compound	space group	system	experimental value	theory	result
Bi₂Te₃	R3̄m	ultrathin sheet, 2 layers	Bi2Te3 (R-3m): band gap 0.1 eV (film, 2 layers, Scanning tunnelling spectroscopy)	PBE+D3(BJ)	computed band gap Eg 0.56 eV
LaYO3	P2/m	-	-	DFT (r2SCAN)	length of lattice vector a 6.002 angstrom; lattice constant b 3.815 angstrom; c lattice constant 6.566 angstrom
Co4HfZrSi4	P4/mmm	-	-	DFT (PBEsol)	K0 203 GPa
P	-	ultrathin sheet, under +0.8% of biaxial strain in its plane	-	PBE+D3	E_vac − E_VBM 5.06 eV
L11 PtCu	R-3m	neutral Pt vacancy, 32-atom cell, Pt-rich	-	SevenNet-0 (machine-learned potential)	E_form 1.35 eV
HfN	P6₃/mmc	(101̄0) slab, 5.5 Å film	bulk HfN (Fm-3m): band gap 0 eV (a metal, no gap)	AM05	computed band gap Eg 0.00 eV
ordered Ge₀.₈₇₅Sn₀.₁₂₅	P3m1	P_Sn, 1 in 4	-	DFT (PBEsol)	length of lattice vector a 4.078 angstrom; c lattice constant 13.27 angstrom; ⟨d⟩ from the doped site to its 4 NNs 2.426 angstrom; ΔV/V (per-atom volumes) -1.650 %
Nb₂Cr₂CN	P4mm	-	-	SevenNet-l3i5 (machine-learned potential)	ΔEf -0.54 eV/atom